compound & symmetry & case & method & result & experiment \\
\hline
NiCo$_5$Ti$_4$ & P4/mmm & under biaxial strain of -1% in the (110) plane & DFT-PBEsol & density of states within about 0.2 eV of the Fermi level 1.111 states/eV per atom; spin polarisation near the Fermi level -11.98 %; largest spin moment on one atom 0.350 μB; energy relative to the unstrained cell 2.730 meV/atom; mean in-plane stress, positive in tension -3.768 GPa & - \\
cubic perovskite MgCsF$_3$ & - & under biaxial strain of +1.6% in the (001) plane & DFT-PBE & energy relative to the unstrained cell 2.342 meV/atom; mean in-plane stress, positive in tension 1.480 GPa & - \\
GaIn$_2$ScO$_6$ & R3 & - & DFT-PBEsol & lattice constant a 5.347 Å; lattice constant c 14.17 Å; density 6.250 g/cm³; mean distance to the nearest neighbour 2.043 Å & - \\
ordered Hf$_{0.5}$Ti$_{0.5}$N & P4/mmm & - & DFT (LDA) & elastic Debye temperature 654.8 K & - \\
BaO$_2$ & Pnma & - & PET-MAD-S 1.6 (machine-learned potential) & volume 17 Å³ per atom & BaO2 (I4/mmm): volume = 16.33 Å³/atom (diffraction) \\
Co$_6$Lu$_3$Si$_2$ & Im$\bar{3}$m & - & DFT-PBE & formation energy -0.5 eV per atom & - \\
thortveitite-type Cd2As2O7 & C2/m & - & DFT (LDA) & electron effective mass 0.26 electron masses & - \\
Al$_3$ZnEu$_2$ & R$\bar{3}$m & - & MACE-MPA-0 (machine-learned potential) & volume 22 Å³ per atom & - \\